Simulation summary

Measurements on VPt3 (I4/mmm) find a formation enthalpy of -110 kJ/mol (direct synthesis calorimetry at 1473 K). D022 VPt3 [I4/mmm] was studied in PBE0, where its formation enthalpy equals -0.59 eV atom⁻¹. Na2TiSb2S6 [C2/m] was studied in r²SCAN shifted to the HSE06 gap, where its real part of the complex refractive index at 589 nm equals 1.98. Mg<sub>2</sub>Ir [Cmcm, #63] was studied in r2SCAN, where its main component V<sub>zz</sub> of the EFG tensor at Ir equals -19.1 ×10²¹ V/m², its asymmetry parameter η of the Ir EFG tensor equals 0.06, its Ir quadrupolar coupling constant C<sub>Q</sub> (absolute value) equals 377 MHz and its Ir NQR frequency ν<sub>NQR</sub> (highest line) equals 189 MHz. N-type carriers in tetradymite-type Sb<sub>2</sub>Te<sub>2</sub>Se was studied in r²SCAN+SOC (remark: The undoped crystal's own electrons and holes change the coefficient by 10 μV/K or more up to 10¹⁸ per cm³ at 300 K, up to 10¹⁹ at 600 K and up to 10¹⁹ at 900 K, and the second set's often at heavier doping and lower temperature too. Those values, of which some even have their sign reversed, hang on the gap, and on giving electrons and holes the same relaxation time. r2SCAN usually makes a gap too narrow. HSE06 gives these bands a gap of 0.03 eV), where its thermoelectric power (TEP) at 900 K with doping of 1e+18 per cubic centimetre equals 3 μV/K. quartz-type boron phosphate [P3<sub>1</sub>21, #152] was studied in r2SCAN, where its one-dimensional rms displacement of B atoms at 0 K equals 0.050 Å, its one-dimensional rms displacement of P atoms at 0 K equals 0.037 Å and its one-dimensional rms displacement of O atoms at 0 K equals 0.054 Å. LiNbO<sub>2</sub>(0001) [P6<sub>3</sub>/mmc] grown on SrCaSn(001) [Pnma] was studied in r²SCAN+rVV10, where its interface dipole equals -1.56 eV. N-type carriers in beryllium sulfide [P6<sub>3</sub>mc, #186] was studied in r²SCAN+SOC, where its thermoelectric power (TEP) at 900 K with doping of 1e+18 per cubic centimetre equals -615 μV/K, its thermoelectric power (TEP) at 900 K with doping of 1e+19 per cubic centimetre equals -417 μV/K, its thermoelectric power (TEP) at 900 K with doping of 1e+20 per cubic centimetre equals -224 μV/K and its thermoelectric power (TEP) at 900 K with doping of 1e+21 per cubic centimetre equals -78 μV/K. NiPdI<sub>4</sub> [C2/m, #12] was studied in r²SCAN+U+rVV10, where its average electron effective mass equals 0.50 m0. Zr<sub>4</sub>CoP [P4/mcc, #124] was studied in r2SCAN, where its mean spins by Hirshfeld partitioning (Co) equals 0.27 μB. Gd replacing Cu (Gd<sub>Cu</sub>) in CuAu-ordered copper aluminum disulfide was studied in r²SCAN with HSE06 band edges, where its non-4f unpaired-electron count for net charge +2 equals 0.00, its non-4f unpaired-electron count for net charge 0 equals 0.00, its non-4f unpaired-electron count for net charge -1 equals 1 and its non-4f unpaired-electron count for net charge -2 equals 0.00. Ba<sub>8</sub>Pd<sub>2</sub>PtAu [P2/m, #10] was studied in r2SCAN, where its elastic modulus c<sub>33</sub> equals 30.9 GPa. NaHgAsO<sub>4</sub> [Cmcm, #63] was studied in r2SCAN, where its Hg quadrupolar coupling constant C<sub>Q</sub> (absolute value) equals 432 MHz and its Hg NQR frequency ν<sub>NQR</sub> (highest line) equals 222 MHz.